Computed values

Within HISS+SOC, Cu7Ge (space group Fm-3m) (+2.25% [110]/[001] shear strain) is found to have a calculated band-gap energy of 0.0 eV.
Within DFT-r2SCAN, RbKSb2F8 (space group C2) is found to have a total (electronic + ionic) dielectric constant of 6.
Within DFT-PBEsol, KMgAsCl6 (space group P312) is found to have a bulk modulus of 18 GPa.
Within DFT-PBEsol, InTeS (space group Cmcm) (at 4.5 GPa) is found to have a volume of 24 Å³/atom.
NbCoNiAl (space group F-43m) (P = 6 GPa) was studied in DFT-PBEsol, where its lowest optical phonon frequency at Γ (imaginary shown as negative) equals 112.5 cm⁻¹.
Within DFT-r2SCAN, TiPdAu (space group I4mm) is found to have a ΔH_f of -0.6 eV per atom.
Within PET-OMAD-S (machine-learned potential), C (space group Fd-3m) (ε_biax = -1.2% in the (110) plane) is found to have a volume of 5 Å³/atom. As measured, unstrained C (Fd-3m) has a volume of 5.67 Å³/atom (313 K, diffraction).
Nb2CuC (space group R-3m) (lattice parameters set to Nb2AuC values) was studied in DFT-PBEsol, where its density of states within about 0.2 eV of the Fermi energy equals 0.592 states/eV per atom and its average electron speed at the Fermi level equals 3.919 10⁵ m/s.
Within LDA (VWN), wurtzite MgTe (space group P63mc) (-3% uniaxial strain along [11-20]) is found to have a calculated direct gap E_g,dir of 2.124 eV. When unstrained MgTe (β, wurtzite, P63mc) is measured, the band gap is 3.49 eV (direct).
L12 Pt3Cd was studied in DFT-PBEsol (remark: doubtful), where its density of states within about 0.2 eV of the Fermi energy equals 0.975 states/eV per atom and its average electron speed at the Fermi level equals 3.999 10⁵ m/s.
Pt2GaSi (space group P4/mmm) was studied in MS2, where its density of states within about 0.2 eV of the Fermi energy equals 0.323 states/eV per atom and its average electron speed at the Fermi level equals 8.183 10⁵ m/s.
Within DFT-PBEsol, LiCo2GaSe4 (space group I-42m) is found to have a calculated direct gap E_g,dir of 0.211 eV.